First-principles data

Task: estimate the HSE06 hybrid DFT result for silica (C2).
Answer: calculated largest spacing between adjacent energy levels near the Fermi level 7.451 eV and calculated HOMO-LUMO gap 7.451 eV
When SiO2 (amorphous, fused silica) is measured, the band gap is 9.0 eV (298 K).

Q: What does HSE06 hybrid DFT give for Se substituting for As (site 2 of 3) in Al2PAs (Pm) (1 in 6)?
A: The calculated largest spacing between adjacent energy levels near the Fermi level is 1.883 eV and the calculated HOMO-LUMO gap is 0.000 eV.

Task: estimate the HSE06@PBE result for Al3Ga2InN6 (Cm).
Answer: calculated largest spacing between adjacent energy levels near the Fermi level 3.228 eV and calculated HOMO-LUMO gap 3.228 eV

Task: estimate the WC result for C_As (site 4 of 4) in AlGa5As6 (R3) (1-in-12 replacement).
Answer: calculated largest spacing between adjacent energy levels near the Fermi level 0.577 eV and calculated HOMO-LUMO gap 0.000 eV

Task: estimate the r2SCAN meta-GGA result for Ti2Pt2AlP (R3m).
Answer: calculated largest spacing between adjacent energy levels near the Fermi level 0.881 eV and calculated HOMO-LUMO gap 0.881 eV

Q: What does HSE06@PBE give for N_O in a sheet of thallium(I) oxide (with 11.1% nitrogen)?
A: The calculated largest spacing between adjacent energy levels near the Fermi level is 0.949 eV, the calculated HOMO-LUMO gap is 0.949 eV, the total magnetic moment per cell is 1 μB and the maximum local spin moment is 0.221 μB.

Task: estimate the GGA-PBE result for Ta_Nb (site 2 of 2) in Nb2YLaO8 (C2) (1-in-4 replacement).
Answer: calculated largest spacing between adjacent energy levels near the Fermi level 3.611 eV and calculated HOMO-LUMO gap 3.611 eV

Q: What does PBE0@PBE give for ordered Mg0.875Zn0.125O (Cmmm)?
A: The calculated largest spacing between adjacent energy levels near the Fermi level is 6.239 eV and the calculated HOMO-LUMO gap is 6.239 eV.

Task: estimate the rVV10 result for Mo_i⁰ in 3R-molybdenum diselenide (R3m) (supercell size: 36 atoms).
Answer: calculated largest spacing between adjacent energy levels near the Fermi level 0.323 eV and calculated HOMO-LUMO gap 0.108 eV
Experimentally, MoSe2 (R3m) has an optical gap of 1.54 eV (nanostructure, 1 layer, photoluminescence).

Q: What does r2SCAN meta-GGA give for Zn3CdMgO5 (R3m)?
A: The calculated largest spacing between adjacent energy levels near the Fermi level is 0.817 eV and the calculated HOMO-LUMO gap is 0.817 eV.

Task: estimate the GGA-PBE result for S_Cl in potassium hexachloropalladate(IV) (Fm-3m) (with 4.17% sulfur).
Answer: calculated largest spacing between adjacent energy levels near the Fermi level 0.538 eV and calculated HOMO-LUMO gap 0.000 eV

Q: What does GGA-PBEsol give for Va_O⁰ in scheelite-type zirconium germanate (supercell size: 24 atoms)?
A: The calculated largest spacing between adjacent energy levels near the Fermi level is 2.526 eV and the calculated HOMO-LUMO gap is 2.526 eV.

Q: What does LAK give for Se_Te in Pb3S2Te (P-3m1) (1-in-4 replacement)?
A: The calculated largest spacing between adjacent energy levels near the Fermi level is 0.883 eV and the calculated HOMO-LUMO gap is 0.883 eV.

Q: What does HSEsol give for ReSTe (I-4m2)?
A: The calculated largest spacing between adjacent energy levels near the Fermi level is 0.503 eV and the calculated HOMO-LUMO gap is 0.503 eV.

Task: estimate the B3LYP result for AlGaLi2O4 (C2/m).
Answer: calculated largest spacing between adjacent energy levels near the Fermi level 6.996 eV and calculated HOMO-LUMO gap 6.996 eV

Q: What does PW91 give for Ta_Nb⁰ in NbTaMgO6 (P42nm) (supercell size: 36 atoms)?
A: The calculated largest spacing between adjacent energy levels near the Fermi level is 2.482 eV and the calculated HOMO-LUMO gap is 2.482 eV.